First-principles data

InAl3P2As2 [No. 38] / HSE06 / ΔH_f -0.57 eV atom⁻¹
Zn3AsCl3 [No. 6] / r²SCAN / ΔH_f -0.96 eV atom⁻¹
intermetallic CaIn3 [No. 225] / GGA-PBEsol / ΔH_f -0.25 eV atom⁻¹
intermetallic SrScGa [No. 129] / PET-OMAD-S (machine-learned potential) / ΔH_f -0.39 eV atom⁻¹
Ag2CdPbO4 (silver cadmium lead oxide) [No. 121] / LDA / ΔH_f -0.67 eV atom⁻¹
Sn5C4Ge [Cm] / SG4 (remark: doubtful: it includes the strain energy of another functional's geometry) / ΔH_f 0.73 eV atom⁻¹
intermetallic Ti2HfNbRu4 [No. 123] / optPBE-vdW / ΔH_f -0.62 eV atom⁻¹
Ti2B (titanium boride) [No. 166] / r²SCAN / ΔH_f -0.32 eV atom⁻¹
ZrTiCu [P4/nmm] / MACE-MPA-0 (machine-learned potential) / ΔH_f -0.11 eV atom⁻¹
RuRh3 [Pmmm] / PET-OMAD-S (machine-learned potential) / ΔH_f 0.03 eV atom⁻¹
BiSbF6 [No. 38] / MS2 / ΔH_f -2.19 eV atom⁻¹
CdHgSe2 (cadmium mercury selenide) [No. 123] / WC / ΔH_f -0.37 eV atom⁻¹
Os6AlSi (osmium aluminum silicide) [No. 123] / GGA-PBEsol / ΔH_f 0.31 eV atom⁻¹
La5YAu4Ag2 [I4mm] / r2SCAN+SOC / ΔH_f -0.68 eV atom⁻¹
LuGeS [No. 129] / HSE06 / ΔH_f -1.39 eV atom⁻¹
CaZnO2 (calcium zinc oxide) [No. 166] / r²SCAN / ΔH_f -2.27 eV atom⁻¹
Sc2GeTe [R3m] / revTPSS / ΔH_f -1.04 eV atom⁻¹
Ba2CuAuO4 (barium copper gold oxide) [No. 12] / SevenNet-l3i5 (machine-learned potential) / ΔH_f -1.49 eV atom⁻¹
Na2AcYTeS3 [No. 6] / r²SCAN / ΔH_f -1.99 eV atom⁻¹
HfAgZn [P-6m2] / RPA@r2SCAN (remark: doubtful: it includes the strain energy of another functional's geometry) / ΔH_f -0.05 eV atom⁻¹
CsRbKIrBr6 [No. 216] / HSE06 / ΔH_f -1.37 eV atom⁻¹
TiZrV2Si2 (titanium zirconium vanadium silicide) [No. 107] / r2SCAN+SOC / ΔH_f -0.73 eV atom⁻¹
HfTeH2 [No. 166] / r2SCAN+rVV10 / ΔH_f -0.62 eV atom⁻¹
Sb2S2Se [No. 166] / LDA / ΔH_f -0.29 eV atom⁻¹
MgCdZn2O4 (magnesium cadmium zinc oxide) [No. 65] / r²SCAN / ΔH_f -1.76 eV atom⁻¹
intermetallic ScGa2 [No. 191] / HSE06 (remark: doubtful: it includes the strain energy of another functional's geometry) / ΔH_f -0.61 eV atom⁻¹
intermetallic Y3Ni2CuAl3 [No. 189] / MACE-MPA-0 (machine-learned potential) / ΔH_f -0.55 eV atom⁻¹
In2GaAl3Sb6 (indium gallium aluminum antimonide) [No. 157] / r²SCAN / ΔH_f -0.24 eV atom⁻¹
BaLaNaS3 (barium lanthanum sodium sulfide) [No. 63] / BLYP (remark: doubtful: it includes the strain energy of another functional's geometry) / ΔH_f -2.02 eV atom⁻¹
L12 TiNi3 / r²SCAN / ΔH_f -0.45 eV atom⁻¹ [experimental value: TiNi3 (P63/mmc): formation enthalpy = -168.8 kJ/mol (298 K, direct synthesis calorimetry)]
Cd3ZnSe2Te2 [No. 38] / LDA (remark: doubtful: it includes the strain energy of another functional's geometry) / ΔH_f -0.42 eV atom⁻¹
IrIn2 [C2/m] / r²SCAN / ΔH_f -0.21 eV atom⁻¹